Task: estimate the DFT-PBEsol result for a two-dimensional structure of BiInSe$_{3}$ (+2.4% uniaxial strain in its plane, at right angles to a shortest lattice vector).
Answer: electron affinity 4.96 eV

Q: What does DFT-PBEsol give for Rb$_{2}$NiF$_{6}$ (No. 225)?
A: The average electron effective mass is 3.78 m0.

Task: estimate the DFT-PBE result for Nb$_{2}$C (No. 164) (+1.5% uniaxial strain along [11-20]).
Answer: average volume per atom 14.1 Å³ per atom

Task: estimate the PBE+U result for NaCr$_{2}$NbO$_{6}$ (No. 146).
Answer: a 5.268 Å and cell length c 14.12 Å

Task: estimate the MACE-MPA-0 (machine-learned potential) result for Ca$_{3}$In$_{2}$As$_{4}$ (No. 58) (+3% biaxial strain in the (010) plane).
Answer: energy relative to the unstrained structure 11.22 meV/atom and mean in-plane stress (negative in compression) 2.121 GPa

Q: What does optB88-vdW give for TaWS$_{4}$ (No. 187)?
A: The formation energy from the elements is -1.19 eV atom⁻¹.

Task: estimate the rev-vdW-DF2 result for Al$_{2}$PBr (No. 187) (at 2 GPa).
Answer: computed energy gap 0.00 eV

Q: What does DFT-PBE give for V$_{2}$OSeI$_{2}$ (No. 99)?
A: The mean density of states in a window of roughly ±0.2 eV centred on E$_{F}$ is 0.885 states/eV per atom, the spin polarization near E$_{F}$ is 14.67 % and the maximum local spin moment is 1.507 μ_B.

Task: estimate the DFT-PBEsol result for Pt2NiCu3 (Cm).
Answer: a 13.27 Å, lattice parameter b 2.667 Å, cell length c 4.439 Å, ρ 14.14 g/cm3, average distance from each atom to its closest neighbor 2.541 Å and interaxial angle β in the conventional cell 107.0 degrees

Q: What does MACE-MPA-0+D3(BJ) (machine-learned potential) give for As1 Br1 Cd2 (P3m1) (-0.5% isotropic strain within the (0001) plane)?
A: The softest optical mode frequency at q = 0 (negative if unstable) is 25.35 1/cm.

Q: What does DFT (r2SCAN) give for ScAlIn$_{2}$O$_{6}$ (No. 146)?
A: The computed direct gap E$_{g}$,dir is 3.235 eV.

Task: estimate the DFT-PBEsol result for VMoN$_{2}$ (No. 164) (+1.2% biaxial strain in the (0001) plane).
Answer: average volume per atom 9.3 Å³ per atom

Q: What does AM05 give for cubic SrHfO$_{3}$ (remark: doubtful)?
A: The directionally averaged hole effective mass (harmonic mean) is 1.224 m0.

Task: estimate the MACE-MPA-0 (machine-learned potential) result for LaFePtGe$_{2}$ (No. 119).
Answer: elastic stiffness c44 51.66 GPa

Q: What does DFT-PBEsol give for InGaAl2P4 (P3m1) (+3% isotropic strain within the (0001) plane)?
A: The strain along the (0001) plane normal is -1.402 %.

Q: What does HSEsol give for Sn2SSe (R-3m) (on the lattice of Ge2SSe) (remark: doubtful: the step to a band edge, which was taken from another method's bands, may not hold here)?
A: The computed energy gap is 0.24 eV.

Task: estimate the DFT-PBE result for HfTi$_{3}$Al$_{2}$C$_{2}$ (No. 156).
Answer: average volume per atom 14.7 Å³ per atom

Task: estimate the HSE06@PBE result for TaSbO5 (I4mm) (at 4.5 GPa).
Answer: computed energy gap 3.89 eV

Task: estimate the PBE+D3(BJ) result for MgZnNBr (No. 160) (at 1.5 GPa).
Answer: average electron effective mass 0.16 m0

Q: What does MACE-MPA-0 (machine-learned potential) give for Rb$_{2}$PbSnIBr$_{5}$ (No. 47)?
A: The formation energy from the elements is -1.30 eV atom⁻¹.

Q: What does DFT-PBEsol give for Cd$_{6}$ZnSTe$_{6}$ (No. 8)?
A: The a is 14.85 Å, the lattice parameter b is 4.479 Å, the cell length c is 13.43 Å, the ρ is 5.746 g/cm3, the average distance from each atom to its closest neighbor is 2.679 Å and the interaxial angle β in the conventional cell is 95.75 degrees.

Task: estimate the PBE+U result for Li$_{3}$CuNi$_{4}$O$_{8}$ (No. 12).
Answer: a 10.18 Å, lattice parameter b 5.840 Å, cell length c 5.858 Å and interaxial angle β in the conventional cell 125.0 degrees

Q: What does DFT-PBE give for zircon-type LuVO$_{4}$ (+3% uniaxial strain along [001]) (remark: without LO-TO splitting)?
A: The highest phonon wavenumber at q = 0 (without LO–TO splitting) is 875 1/cm.
Experiment gives unstrained LuVO4 (I41/amd) a highest zone-centre phonon of 899 cm⁻¹ (Raman).

Task: estimate the DFT-PBEsol result for LiAsCr$_{4}$O$_{8}$ (No. 119) (+1% biaxial strain in the (001) plane, other dimensions held).
Answer: maximum local spin moment 2.264 μ_B, energy relative to the unstrained structure 2.150 meV/atom and mean in-plane stress (negative in compression) 3.430 GPa